| Formula | Space group | System | Method | Remark | Result | measured |
|---|---|---|---|---|---|---|
| rhombohedral Fe6Ga4Li | R-3m | -3% biaxial strain in the (0001) plane | PBEsol | - | lattice parameter a 4.840 Å; lattice constant c 19.63 Å; mass per unit volume 7.766 g/cc; average nearest-neighbor distance ⟨dNN⟩ 2.405 Å; smallest first-neighbour distance of iron 2.364 Å; maximum distance from Fe to its first-shell neighbors 2.719 Å | - |
| rhombohedral AgO6SbSn2 | R3 | - | TPSS | doubtful: it includes the strain energy of another functional's geometry | ΔEf -1.32 eV per atom | - |
| orthorhombic Al2LiNaO4 | C222_1 | - | PBE | - | CBM effective mass 0.46 m₀ | - |
| cubic CoPt | Pm-3m | - | PBE | doubtful: the cell is unstable against strain in DFT | c11 117.4 GPa; c12 252.7 GPa; c44 122.8 GPa | - |
| tetragonal CsMnSb | P4/nmm | - | r²SCAN | - | calculated energy band gap 1.05 eV | - |
| matlockite-type ClFSr | P4/nmm | - | PET-OMat-S (machine-learned potential) | - | atomic volume 20.5 A^3/atom | volume 19.74 Å³/atom (diffraction) |
| PbSi3C4 | Amm2 | - | PET-MAD-S 1.6 (machine-learned potential) | - | GH 123.1 GPa; modulus of elasticity (Hill average) 297.1 GPa | - |
| orthorhombic HgO4S | Pmn2_1 | on the lattice of CdSO4 | PBE | - | average nearest-neighbor distance ⟨dNN⟩ 1.617 Å; average of the 6 shortest interatomic distances from the Hg site 2.464 Å | - |
| trigonal SiSn | P3m1 | -1.5% biaxial strain in the (0001) plane | GFN1-xTB (tight binding) | - | ΔE vs. the undeformed cell 3.347 meV/atom; ⟨σ∥⟩ (tension positive) -1.308 GPa | - |
| CsTiSSe | Pmm2 | - | SevenNet-0 (machine-learned potential) | - | atomic volume 33.5 A^3/atom | - |
| monoclinic Li2NbO6Ta | C2 | +3% uniaxial strain along [001], other dimensions held | PBE0@PBE | - | calculated smallest direct gap 6.704 eV | - |
| hexagonal CdO6Sc2Sn | P-6m2 | - | SevenNet-l3i5 (machine-learned potential) | - | c44 46.81 GPa; Poisson's ratio (Hill) 0.394; polycrystalline longitudinal sound velocity 5.683 km/s; aggregate shear-wave velocity VS 2.376 km/s; elastic Debye temperature θD 335.1 K | - |
| Cs2SnI6 | Fm-3m | +2% uniaxial strain along [001], other dimensions held | PBEsol | - | ΔE vs. the undeformed cell 0.630 meV/atom; uniaxial stress (+ tensile, − compressive) 0.268 GPa | - |
| Ba2TiSnO6 | P4/mmm | -1% biaxial strain in the (001) plane | revPBE | - | calculated energy band gap 2.14 eV | - |
| SiS2 | P21/c | - | PBEsol0 | - | calculated smallest direct gap 4.776 eV | - |
| B1 InN | - | - | PBEsol | - | atomic volume 12.8 A^3/atom | InN (P63mc): volume 15.39 Å³/atom (diffraction) |
| orthorhombic AgCdInSb2 | Cmc2_1 | - | PBE | - | atomic volume 26.3 A^3/atom | - |
| ScInAl2O6 | P-3m1 | at 9 GPa | HSE06 | - | calculated energy band gap 4.94 eV | - |
| Cd2TiSnO6 | R3 | -1% biaxial strain in the (0001) plane | r²SCAN | - | atomic volume 12.4 A^3/atom | - |
| tetragonal MnZn3 | P4/mmm | +1.6% biaxial strain in the (001) plane | LDA | - | atomic volume 12.8 A^3/atom | unstrained MnZn3 (Pm-3m): volume 14.38 Å³/atom (diffraction) |
| hexagonal Fe12P7Sm2 | P-6 | - | PBE | - | lattice parameter a 8.997 Å; lattice constant c 3.669 Å | - |
| orthorhombic CoO4V | Cmmm | +1% biaxial strain in the (100) plane | MACE-MPA-0 (machine-learned potential) | - | atomic volume 10.5 A^3/atom | - |
| tetragonal AlIn2NSb2 | I-4m2 | -2% biaxial strain in the (001) plane | PBEsol | - | atomic volume 25.3 A^3/atom | - |
| rhombohedral CdMg2Se8Zn5 | R3m | -3% biaxial strain in the (0001) plane | CHGNet 0.3.0 (machine-learned potential) | - | atomic volume 24.4 A^3/atom | - |
| monoclinic C2Ge2Si3Sn | Cm | -1% uniaxial strain along [001] | GFN1-xTB (tight binding) | - | density of states within about 0.2 eV of the Fermi energy 0.062 states/eV per atom; ΔE vs. the undeformed cell 0.745 meV/atom; uniaxial stress (+ tensile, − compressive) -1.447 GPa | - |
| tetragonal Br2Li4Se2Sr | P4/mmm | +0.75% uniaxial strain along [110] | PW91 | - | CBM effective mass 0.62 m₀ | - |
| tetragonal Bi2O2Te | I4/mmm | - | PBE | - | atomic volume 21.2 A^3/atom | - |
| tetragonal AlFe6N2P | I-42m | - | PBE | - | atomic volume 10.2 A^3/atom | - |
| ZnLiAl | P4mm | - | PBEsol | - | lattice parameter a 2.751 Å; lattice constant c 6.597 Å; mass per unit volume 3.303 g/cc; average nearest-neighbor distance ⟨dNN⟩ 2.737 Å | - |
| GeTe | Fm-3m | on the lattice of MnTe | rVV10 | doubtful | density of states within about 0.2 eV of the Fermi energy 0.047 states/eV per atom | - |
| PbSnO2 | P4mm | - | rev-vdW-DF2 | - | lattice parameter a 3.921 Å; lattice constant c 4.936 Å; mass per unit volume 7.832 g/cc; average nearest-neighbor distance ⟨dNN⟩ 2.259 Å | - |
| rhombohedral Cd3SSe2 | R3 | +3% biaxial strain in the (0001) plane | PBE+D3(BJ) | - | reciprocal of the direction-averaged inverse hole effective mass 0.208 m₀ | - |